DFT results

At the PBEsol level, V4MnIr5 [P4/mmm] shows a magnetic moment of 0.1 μB per atom.
At the r²SCAN level, a nanosheet of GdI3 shows a magnetic moment of 1.8 μB per atom.
According to r²SCAN, W2MnPtNi2 [P4mm] (+1.6% biaxial strain in the (100) plane) has a magnetic moment of 0.0 μB per atom.
At the HLE17 level, Sr2LaRuO6 [P-1] (on the lattice of Ba2LaRuO6) shows a magnetic moment of 0.3 μB per atom.
According to r²SCAN, YbCo2O4 [P2/m] (remark: 4f moments left out) has a magnetic moment of 0.0 μB per atom.
According to HSE06, LuVPO [Pmma] (+1% biaxial strain in the (100) plane) has a magnetic moment of 0.0 μB per atom.
According to OFR2, NpRh2Si2 [I4/mmm] has a magnetic moment of 0.8 μB per atom.
According to PBEsol+U, wolframite-type NiMoO4 (+1.6% uniaxial strain along [010]) has a magnetic moment of 0.3 μB per atom.
According to HISS, Fe9Al2Ge [P-3m1] has a magnetic moment of 2.1 μB per atom.
At the AM05+SOC level, Fe2Co3Ge [P-3m1] shows a magnetic moment of 1.6 μB per atom.
According to r2SCAN+rVV10, Mn7Al2O6 [C2/m] has a magnetic moment of 1.8 μB per atom.
At the revM06 level, NdSBr [P4/nmm] shows a magnetic moment of 1.0 μB per atom.
At the r²SCAN level, Cr2Se3 [P-31c] shows a magnetic moment of 1.2 μB per atom.
According to LDA, HoSCl [Pmmn] (at 8 GPa) has a magnetic moment of 1.3 μB per atom.
At the SCAN+rVV10 level, C6H14Cl4CoP2 [P21/c] shows a magnetic moment of 0.1 μB per atom.
According to AM05, Rb2MnFeC6N6 [Fm-3m] (-0.5% uniaxial strain along [111]) has a magnetic moment of 0.1 μB per atom.
At the PBEsol level, MgVN2 [R-3m] (spins alternating (0001) planes) shows a magnetic moment of 0.0 μB per atom.
According to PBEsol, FeIr2Zn [P4/mmm] (+1% biaxial strain in the (001) plane) has a magnetic moment of 0.0 μB per atom.
According to rSCAN, Pb3HfMn2O9 [P-3m1] has a magnetic moment of 0.0 μB per atom.
At the SOGGA level, CoPt7 [I4/mmm] (+0.8% biaxial strain in the (001) plane) shows a magnetic moment of 0.4 μB per atom.
According to mBEEF, FeCo2Ga [Fm-3m] (-1.6% biaxial strain in the (001) plane) has a magnetic moment of 1.3 μB per atom. Measurements on unstrained FeCo2Ga (Fm-3m) find a saturation moment per atom of 1.3 μB (low temperature compared to Tc, SQUID magnetometry).
At the AM05 level, MnOs6Al5 [Cmmm] shows a magnetic moment of 0.2 μB per atom.
At the LDA level, trippkeite CuAs2O4 shows a magnetic moment of 0.0 μB per atom. Experimentally, it has a saturation moment per atom of 0.15 μB (tetragonal trippkeite (schafarzikite type), 1.85 K, SQUID magnetization).
According to PBEsol, Eu2MgZnAl6 [C222] (+3% biaxial strain in the (100) plane, other dimensions held) has a magnetic moment of 1.4 μB per atom.
According to MS-PBEl, FeRu4In5 [P4/mmm] (at 2.5 GPa) has a magnetic moment of 0.3 μB per atom.
At the rVV10 level, TiFe2In [P4/mmm] shows a magnetic moment of 0.3 μB per atom.
According to PBEsol, RuNiPtTi [F-43m] has a magnetic moment of 0.2 μB per atom.
According to HSE06, FeCo2Te4 [C2/m] has a magnetic moment of 0.4 μB per atom.
According to r²SCAN, SmAg2Ge2 [I4/mmm] has a magnetic moment of 1.1 μB per atom.
According to r2SCAN+rVV10, Co4IrNiAl6 [P4mm] (remark: doubtful) has a magnetic moment of 0.1 μB per atom.
At the PBEsol+SOC level, MnS [P63/mmc] (remark: not the ground state) shows a magnetic moment of 1.0 μB per atom.
According to PBEsol+SOC, HfTiMoCo [P4mm] (remark: doubtful) has a magnetic moment of 0.1 μB per atom.